| crystal | space group | system | method | remark | result | observed |
|---|---|---|---|---|---|---|
| Se | P3121 | - | r2SCAN+rVV10 | doubtful: it relaxed to a cell whose proportions differ from the given one's by over 8% | relative energy vs. the C2/m polymorph -187.6 meV/atom | - |
| zinc-blende GaBi | F-43m, no. 216 | at 2 GPa | GGA-PBE | - | electronic DOS in a window of about ±0.2 eV centered on the Fermi energy 0.105 states/eV per atom | - |
| MgZn<sub>7</sub>O<sub>8</sub> | Pm, no. 6 | +1.6% uniaxial strain along [010] | HSE06+D4 | - | theoretical smallest valence-to-conduction band gap at the same k-point 2.639 eV | - |
| Ga5Al3N8 | P3m1 | - | r²SCAN | - | cell volume per atom 11.0 Å³ per atom | - |
| CdMnS<sub>2</sub> | P3m1, no. 156 | - | MACE-MPA-0 (machine-learned potential) | - | formation energy per atom -0.59 eV atom⁻¹ | - |
| K<sub>4</sub>CdP<sub>2</sub> | R-3m, no. 166 | on the lattice of K4ZnP2 | GGA-PBE | - | mean nearest-neighbour distance 2.882 Å; mean bond length between the Cd site and its 2 nearest neighbours 2.394 Å | - |
| B3 ZnO | - | - | PBE+D3(BJ) | - | crystallographic density D<sub>x</sub> 5.607 g/cc; mean nearest-neighbour distance 1.985 Å; unit-cell parameter a 4.585 Å; shortest distance between zinc and a neighbouring atom 1.985 Å | a = 4.47 Å (zinc-blende); ZnO (phase not stated): density 5.68 g/cm³ (single crystal, hexagonal, class 6mm) |
| Ba<sub>2</sub>HgH<sub>6</sub> | I4/mmm, no. 139 | - | LDA | - | cell volume per atom 13.9 Å³ per atom | - |
| alpha-Si<sub>3</sub>N<sub>4</sub> | - | - | GGA-PBE | doubtful | directionally averaged hole effective mass (harmonic mean) 1.404 m0 | - |
| CaMg4Sc | F-43m | on the lattice of CaMg4Y | PBE+U | - | electronic DOS in a window of about ±0.2 eV centered on the Fermi energy 0.881 states/eV per atom | - |
| SnGeSe<sub>2</sub> | - | ultrathin sheet | LDA | - | VBM depth below vacuum 4.79 eV | - |
| SrCaZrTiO<sub>6</sub> | F-43m, no. 216 | - | GGA-PBE | - | cell volume per atom 13.1 Å³ per atom | - |
| Ga<sub>2</sub>AlAs<sub>2</sub>Sb | I-4m2, no. 119 | +1% biaxial strain in the (001) plane | PET-MAD-S 1.6 (machine-learned potential) | - | cell volume per atom 25.0 Å³ per atom | - |
| CuInSn<sub>2</sub>P<sub>4</sub> | I-4, no. 82 | +2.4% uniaxial strain along [001], other dimensions held | GGA-PBEsol | - | mean nearest-neighbour distance 2.392 Å; min. P–1NN distance 2.293 Å; d<sub>max</sub> from P to its first coordination shell 2.565 Å | - |
| Ba<sub>3</sub>Al<sub>2</sub>Si<sub>2</sub> | Immm, no. 71 | -0.5% biaxial strain in the (001) plane | r²SCAN | - | theoretical band-gap energy 0.00 eV | - |
| alpha-GaPO4 | P3121 | at 8 GPa | GGA-PBE | - | theoretical band-gap energy 4.56 eV | GaPO4 (P3121) at ambient pressure: band gap 7.1 eV |
| Mg<sub>2</sub>Cd<sub>2</sub>HgTe<sub>5</sub> | P3m1, no. 156 | - | PET-OMat-S (machine-learned potential) | - | single-crystal elastic constant C44 10.83 GPa | - |
| YSc2In2N5 | R3m | - | LDA | - | average electron effective mass 0.54 m0 | - |
| Hg3Zn3TeS2Se3 | P31m | - | PET-OMat-S (machine-learned potential) | - | formation energy per atom -0.39 eV atom⁻¹ | - |
| In<sub>3</sub>GaAs<sub>2</sub>Sb<sub>2</sub> | Cm, no. 8 | +2.4% biaxial strain in the (010) plane | GGA-PBEsol | - | energy difference ΔE with respect to the unstrained lattice 9.876 meV/atom; average of the two in-plane principal stresses (tension taken as positive) 2.321 GPa | - |
| Co<sub>2</sub>Fe<sub>3</sub> | C2/m, no. 12 | - | GGA-PBE | - | crystallographic density D<sub>x</sub> 8.266 g/cc; mean nearest-neighbour distance 2.452 Å; unit-cell parameter a 11.71 Å; b-axis lattice constant 4.006 Å; lattice parameter c 2.469 Å; conventional unit cell angle β 98.15 degrees | - |
| Sr<sub>2</sub>AlTaO<sub>6</sub> | P4/mmm, no. 123 | at 2 GPa | HSE06@PBE | - | theoretical band-gap energy 2.94 eV | - |
| BiSbSe<sub>2</sub>Te | - | ultrathin sheet, +2% biaxial strain in its plane | optB86b-vdW | - | VBM depth below vacuum 5.89 eV | - |
| wolframite-type ScTaO<sub>4</sub> | - | - | RPBE | doubtful: it includes the strain energy of another functional's geometry | relative energy vs. the P-4m2 polymorph -184.4 meV/atom | - |